CaPt₂Ga₂, (100) film, about 8 Å thick (on the ordered crystal's own axes) by r2SCAN-L -> calculated band gap 0.00 eV
TaW₂Mo₈ (C2/m), (110)-oriented surface, 8.3 Å film by HSE06 -> calculated band gap 0.00 eV
In₄ZrTe₄ (P-1) by SCAN0 -> calculated band gap 1.02 eV
LaAuGe (P6₃/mmc) by HSE12s -> calculated band gap 0.00 eV
NbSn₂S₆ (R-3), sheet, 2 layers by rMGGAC -> calculated band gap 0.00 eV
BaBrI (P-62m) by LDA -> calculated band gap 3.14 eV; vs experiment: BaBrI (Pnma): optical gap = 5.35 eV (exciton peak in VUV luminescence excitation spectrum)
BaPbCa₂SbBiS (I4mm) by rSCAN -> calculated band gap 0.60 eV
WTe₂ (tungsten ditelluride) (P-6m2), sheet, 3 layers by HISS -> calculated band gap 1.44 eV; vs experiment: WTe2 (1T', 6-layer polytype): band gap = 0.06 eV (quantum spin Hall monolayer on bilayer graphene/6H-SiC, scanning tunneling spectroscopy)
NiFe2Se4, (001) film, about 10 Å thick, with Te for the outermost Se by r2SCAN (remark: doubtful) -> calculated band gap 0.00 eV
Pd6InBi2 (P-62m), (10-10) surface, 19.5 Å film by HSE12s -> calculated band gap 0.00 eV
Lu₂CAt₂ (P-3m1), sheet, 1 layer by HSE06+D3 -> calculated band gap 0.74 eV
Ti2TaNbC4 (P4mm), (110) surface, 6.6 Å film by r2SCAN -> calculated band gap 0.00 eV
Mg₆Ni₂Ag (C2/m) by r2SCAN -> calculated band gap 0.00 eV
AsP5 (Cm), sheet, 2 layers by HSE06+D3 -> calculated band gap 1.28 eV
Zr₂PtSi₂ (P4/mbm) by HSE06 -> calculated band gap 0.00 eV
In2Ga2N3As (Cm), (010) surface, 5.1 Å film by HSE06 -> calculated band gap 1.26 eV
AgCu2Al (Pmmn), (100) surface, 12.9 Å film by vdW-DF-C09 -> calculated band gap 0.00 eV
Ta₄Mn (I4/m) by HSE06 -> calculated band gap 0.00 eV
LiAlSe2 (Pna21) by HSEsol -> calculated band gap 4.06 eV; vs experiment: band gap = 3.6 eV (powder, optical band gap)
InGa4AsSb4 (R3m), (11-20) surface, 6.5 Å film by HSE06 -> calculated band gap 0.64 eV
Y₃Te₂Se (I4/mmm), (110)-oriented surface, 5.9 Å film by HISS -> calculated band gap 0.00 eV
IrRhGe₄ (I4₁/amd), (110)-oriented surface, 6.2 Å film by HSE12+SOC -> calculated band gap 0.00 eV
Pb₃SSeTe (C2/m), (100)-oriented surface, 13.0 Å film by HSE06 -> calculated band gap 1.15 eV
La₆AgIn₅, (010) film, about 8 Å thick ({110} on the underlying cubic axes) by rMS-RPBEl -> calculated band gap 0.00 eV